Sc2Ge2S5, ultrathin sheet; PBE; computed largest spacing between adjacent energy levels near the Fermi level: 1.059 eV; computed energy of the lowest unoccupied state relative to the highest occupied state: 1.059 eV
InGa3Se2S2 in P3m1; HSEsol; computed largest spacing between adjacent energy levels near the Fermi level: 1.651 eV; computed energy of the lowest unoccupied state relative to the highest occupied state: 1.651 eV
cotunnite-type CaH2 in Pnma, neutral F interstitial, 24-atom cell; r2SCAN (remark: doubtful); computed largest spacing between adjacent energy levels near the Fermi level: 1.472 eV; computed energy of the lowest unoccupied state relative to the highest occupied state: 0.695 eV
MgZnO2 in Cmmm, neutral Li interstitial, 32-atom cell; PBE; computed largest spacing between adjacent energy levels near the Fermi level: 1.924 eV; computed energy of the lowest unoccupied state relative to the highest occupied state: 0.000 eV [experimental value: MgZnO2 (alloy, P63mc): band gap 4.5 eV (film)]
MnNiTi2O6 in R3, Cr substituting for Ni, 1 in 4; PBE; computed largest spacing between adjacent energy levels near the Fermi level: 0.517 eV; computed energy of the lowest unoccupied state relative to the highest occupied state: 0.000 eV
barium lanthanum tantalum oxide (Ba2LaTaO6) in Pm, No. 6, neutral native Ta interstitial (Ta_i), 30-atom host supercell; PBE; computed largest spacing between adjacent energy levels near the Fermi level: 1.092 eV; computed energy of the lowest unoccupied state relative to the highest occupied state: 0.311 eV
orthorhombic SiSe2 in Ibam, under +1.5% of biaxial strain in the (100) plane; rev-vdW-DF2; computed largest spacing between adjacent energy levels near the Fermi level: 1.447 eV; computed energy of the lowest unoccupied state relative to the highest occupied state: 1.447 eV [experimental value: unstrained SiSe2 (phase not stated): band gap 2.4 eV]
NaLiNb2O6 in R3, N substituting for O (3-fold site), 8.33% N; PBE; computed largest spacing between adjacent energy levels near the Fermi level: 1.485 eV; computed energy of the lowest unoccupied state relative to the highest occupied state: 0.025 eV